Computed values

Calculations on V₃TaNb₂C₆ (P6̄) with PBEsol yield a heat of formation of 0.00 eV per atom.
With PBEsol, we obtain for GaBP₂ (R3m) a hole effective mass (harmonic mean over directions) of 0.257 m_0.
Calculations on Rh3Si2 (P-3m1) with MACE-MPA-0 (machine-learned potential) yield an atomic volume of 14.1 A^3/atom.
With LAK, we obtain for LiIn (Pm3̄m) (remark: doubtful) a DOS within ~0.2 eV of EF of 0.267 states/eV per atom.
With PBE, we obtain for BaSrZr2O6 (Cmcm) (-1.6% biaxial strain in the (001) plane) an elastic strain energy of 7.044 meV/atom and a mean in-plane stress (negative in compression) of -4.699 GPa.
Calculations on SiCO4 (C2) (at 5 GPa) with PBEsol (remark: doubtful) yield an electron effective mass of 3.94 m_0.
Calculations on ordered Sn₀.₂₅Ge₀.₇₅S₀.₅Se₀.₅ (Pm) (-1.2% uniaxial strain along [010]) with rev-vdW-DF2 yield a hole effective mass (harmonic mean over directions) of 0.395 m_0, an elastic strain energy of 0.575 meV/atom and a uniaxial normal stress (compression negative) of -0.639 GPa.
Calculations on CoCO3 (R-3c) with HSE06 yield a calculated bandgap of 4.59 eV.
Calculations on ordered Mg₀.₅Zn₀.₅Se (P3m1) with PBE yield a θD^el of 249.8 K.
With PBEsol, we obtain for TiPtNi₂Si₈ (Cmmm) a DOS within ~0.4 eV of EF of 0.417 states/eV per atom.
Calculations on ordered MnZr₀.₅Ti₀.₅O₃ (R3) with PBEsol (remark: not the ground state) yield a lattice constant a of 5.267 Å, a unit-cell parameter c of 14.06 Å, a density of 5.087 g/cc, an average nearest-neighbor distance of 1.999 Å, a distance from titanium to the closest atom in its first coordination shell of 1.923 Å and a longest Ti bond length in the first coordination shell of 2.052 Å.
With AM05, we obtain for Hf5TiN6 (P4/mmm) (+1% uniaxial strain along [100]) a DOS within ~0.4 eV of EF of 0.329 states/eV per atom, an elastic strain energy of 1.294 meV/atom and a uniaxial normal stress (compression negative) of 3.682 GPa.
Calculations on ordered W₀.₅Mo₀.₅Si₂ (P2) with AM05 yield an atomic volume of 13.2 A^3/atom.
With HSEsol, we obtain for ordered Hf₀.₅Ti₀.₅S₂ (I4̄m2) (+1.5% biaxial strain in the (100) plane, other dimensions held) a calculated smallest direct gap of 1.008 eV.
In experiments on unstrained Cu3NbS4 (P-43m), the highest zone-centre phonon is 440 cm⁻¹ (infrared reflectivity). Calculations on sulvanite Cu₃NbS₄ (P4̄3m) (+2% uniaxial strain along [001]) with MACE-MPA-0 (machine-learned potential) (remark: without LO-TO splitting) yield a highest-frequency Γ mode without LO–TO splitting of 408 cm⁻¹.
Calculations on Rb₂KFe₃O₆ (P1̄) with PBE+U yield a calculated Eg sampled on the k-grid (possibly larger than the full-zone gap, set to 0 when less than 0.1 eV) of 1.75 eV.